Simulation summary

Task: estimate the PBEsol+SOC result for TaMn₂Ga intermetallic (P4/mmm, #123) (biaxially strained by +3.6% in the (001) plane, cell otherwise fixed).
Answer: average DOS within approximately ±0.2 eV of the Fermi level 0.708 states/eV per atom, largest on-site spin moment 1.344 μ_B and largest orbital moment magnitude on any atom 0.046 μ_B

Task: estimate the DFT-r2SCAN result for VNiGe (vanadium nickel germanide) (P-6m2, #187) (shear strain of +1.5% between the [0001] and [1-100] directions).
Answer: average DOS within approximately ±0.2 eV of the Fermi level 0.999 states/eV per atom, average band velocity magnitude at EF 1.907 10⁵ m/s, ΔE vs. the undeformed cell 0.695 meV/atom and tangential stress 1.176 GPa

Task: estimate the DFT-HSE06 result for Y₄CoNi₃Sn₂ intermetallic (Cm, #8) (-0.5% equibiaxial strain in (010)).
Answer: average DOS within approximately ±0.2 eV of the Fermi level 0.408 states/eV per atom, ΔE vs. the undeformed cell 0.393 meV/atom and mean in-plane normal stress in the tension-positive convention -0.732 GPa

Q: What does WC give for Pt₅CuP (platinum copper phosphide) (P4/mmm, #123) ([100] axis strained uniaxially by -2.4%)?
A: The average DOS within approximately ±0.2 eV of the Fermi level is 0.761 states/eV per atom.

Task: estimate the LDA (VWN) result for Pt₃Cu₄ intermetallic (R3m, #160) (external pressure of 6 GPa).
Answer: average DOS within approximately ±0.2 eV of the Fermi level 0.491 states/eV per atom

Q: What does rev-vdW-DF2 give for ZrPt₂Se₃Te₃ (P3m1, #156)?
A: The average DOS within approximately ±0.2 eV of the Fermi level is 0.270 states/eV per atom.

Q: What does DFT-r2SCAN give for Fe₆PtPdAg₂ intermetallic (P4mm, #99) (in the unit cell of Fe₆PtPdNi₂)?
A: The average DOS within approximately ±0.2 eV of the Fermi level is 0.579 states/eV per atom and the largest on-site spin moment is 3.107 μ_B.

Task: estimate the DFT-PBEsol result for V6MoRu (P4/mmm).
Answer: average DOS within approximately ±0.2 eV of the Fermi level 0.943 states/eV per atom

Task: estimate the rVV10 result for IrSnSe₄ (iridium tin selenide) (P2/m, #10).
Answer: average DOS within approximately ±0.2 eV of the Fermi level 0.454 states/eV per atom

Q: What does optB88-vdW give for V₂Cu intermetallic (Fmmm, #69) (+0.8% equibiaxial strain in (001))?
A: The average DOS within approximately ±0.2 eV of the Fermi level is 0.847 states/eV per atom and the average band velocity magnitude at EF is 3.345 10⁵ m/s.

Q: What does DFT-PBEsol give for MgTaCo₄Ga₂ intermetallic (P4/mmm, #123) ([110] axis strained uniaxially by +2.25%)?
A: The average DOS within approximately ±0.2 eV of the Fermi level is 0.717 states/eV per atom, the electron spin polarization in an energy window around EF is 13.90 %, the largest on-site spin moment is 0.166 μ_B, the ΔE vs. the undeformed cell is 1.509 meV/atom and the uniaxial stress (tension positive) is 0.897 GPa.

Task: estimate the PBEsol+SOC result for UPt₂Sn intermetallic (P6₃/mmc, #194) (+0.8% equibiaxial strain in (0001)) (remark: doubtful).
Answer: average DOS within approximately ±0.2 eV of the Fermi level 1.767 states/eV per atom, largest on-site spin moment 0.509 μ_B and largest orbital moment magnitude on any atom 0.440 μ_B

Task: estimate the DFT (LDA) result for MoCrPt6 (P4/mmm).
Answer: average DOS within approximately ±0.2 eV of the Fermi level 0.967 states/eV per atom, electron spin polarization in an energy window around EF 41.38 % and largest on-site spin moment 2.980 μ_B

Task: estimate the HSEsol result for Y2Zn2In (P4/mbm) (remark: doubtful).
Answer: average DOS within approximately ±0.2 eV of the Fermi level 0.491 states/eV per atom

Q: What does HSE12s give for Sc6C (P-31m)?
A: The average DOS within approximately ±0.2 eV of the Fermi level is 1.184 states/eV per atom.

Q: What does DFT-HSE06 give for Ti₂TaSn intermetallic (P4₂/mmc, #131) (-1% equibiaxial strain in (001))?
A: The average DOS within approximately ±0.2 eV of the Fermi level is 1.315 states/eV per atom, the ΔE vs. the undeformed cell is 3.029 meV/atom and the mean in-plane normal stress in the tension-positive convention is -2.676 GPa.

Task: estimate the DFT (LDA) result for AuPd₂CuSn₂ intermetallic (P3m1, #156).
Answer: average DOS within approximately ±0.2 eV of the Fermi level 0.352 states/eV per atom

Q: What does r²SCAN+SOC give for TaW₃Cu₂ intermetallic (Cmmm, #65) (+3% uniaxial deformation along [010], cell otherwise fixed)?
A: The average DOS within approximately ±0.2 eV of the Fermi level is 0.701 states/eV per atom.

Q: What does DFT-PBEsol give for Hf₃Ti₃GeSi₂ (P-62m, #189)?
A: The average DOS within approximately ±0.2 eV of the Fermi level is 0.542 states/eV per atom, the G_Hill is 92.21 GPa, the Young's modulus E in the Hill approximation is 229.9 GPa, the C11 is 276.5 GPa, the C12 is 81.52 GPa and the C13 is 110.4 GPa.

As measured, CsCoO2 (Cmce) has an ordered moment of 2.628 μB (for Co, 300 K, neutron powder diffraction).
Q: What does r²SCAN+rVV10 give for CsCoO2 (Fd-3m)?
A: The average DOS within approximately ±0.2 eV of the Fermi level is 0.262 states/eV per atom, the electron spin polarization in an energy window around EF is -97.34 % and the largest on-site spin moment is 2.905 μ_B.

Q: What does r²SCAN+rVV10+SOC give for TaSn2S6 (R-3) (on the lattice of VSn2S6)?
A: The average DOS within approximately ±0.2 eV of the Fermi level is 0.207 states/eV per atom.

Q: What does DFT-HSE06 give for HgAsP (C2, #5) ([010] axis strained uniaxially by -3.6%)?
A: The average DOS within approximately ±0.2 eV of the Fermi level is 0.161 states/eV per atom.

Task: estimate the DFT-r2SCAN result for orthorhombic MoB ([010] axis strained uniaxially by -1.6%) (remark: doubtful: the k-mesh, or the interpolation on it, may be too coarse).
Answer: average DOS within approximately ±0.2 eV of the Fermi level 0.414 states/eV per atom and average band velocity magnitude at EF 6.054 10⁵ m/s

As measured, CoBiO3 (tetragonal perovskite, P4mm) has an ordered moment of 3.24 μB (for Co, 5 K, neutron powder diffraction).
Q: What does DFT-PBEsol give for CoBiO₃ (cobalt bismuth oxide) (Pm-3m, #221)?
A: The average DOS within approximately ±0.2 eV of the Fermi level is 0.781 states/eV per atom, the electron spin polarization in an energy window around EF is -79.36 % and the largest on-site spin moment is 1.325 μ_B.

Task: estimate the DFT (LDA) result for MgCo6GaC2 (Fm-3m) (+3% uniaxial strain along [111]).
Answer: average DOS within approximately ±0.2 eV of the Fermi level 0.851 states/eV per atom and largest on-site spin moment 0.000 μ_B

Task: estimate the DFT-r2SCAN result for ScRhGeAl₄ (P4/mmm, #123).
Answer: average DOS within approximately ±0.2 eV of the Fermi level 0.286 states/eV per atom, G_Hill 58.33 GPa, Young's modulus E in the Hill approximation 148.3 GPa, C11 209.8 GPa, C12 48.00 GPa and C13 62.37 GPa

Task: estimate the DFT-PBEsol result for Fe₂PdMn₆ intermetallic (C2/m, #12) (+0.8% equibiaxial strain in (001)) (remark: not the ground state; doubtful).
Answer: average DOS within approximately ±0.2 eV of the Fermi level 1.214 states/eV per atom, electron spin polarization in an energy window around EF 2.79 %, largest on-site spin moment 2.040 μ_B, ΔE vs. the undeformed cell 1.707 meV/atom and mean in-plane normal stress in the tension-positive convention 3.018 GPa

Task: estimate the r²SCAN+SOC result for CdWN₂ (cadmium tungsten nitride) (P6₃/mmc, #194).
Answer: average DOS within approximately ±0.2 eV of the Fermi level 0.096 states/eV per atom

Task: estimate the DFT-r2SCAN result for Mg₂IrZnO₆ (magnesium iridium zinc oxide) (R3, #146) (shear strain of +1.5% between the [11-20] and [0001] directions).
Answer: average DOS within approximately ±0.2 eV of the Fermi level 0.716 states/eV per atom, ΔE vs. the undeformed cell 0.382 meV/atom and tangential stress 0.768 GPa

Q: What does DFT-r2SCAN give for Zr₆CrSb₂ (zirconium chromium antimonide) (P-62m, #189)?
A: The average DOS within approximately ±0.2 eV of the Fermi level is 0.850 states/eV per atom.

Task: estimate the DFT-r2SCAN result for Ti8Co (I4/mmm) (at 12 GPa).
Answer: average DOS within approximately ±0.2 eV of the Fermi level 1.469 states/eV per atom

Task: estimate the DFT-PBEsol result for ThBi intermetallic (R-3m, #166) ([0001] axis strained uniaxially by +2%).
Answer: average DOS within approximately ±0.2 eV of the Fermi level 1.020 states/eV per atom, average band velocity magnitude at EF 5.831 10⁵ m/s and uniaxial stress (tension positive) 1.440 GPa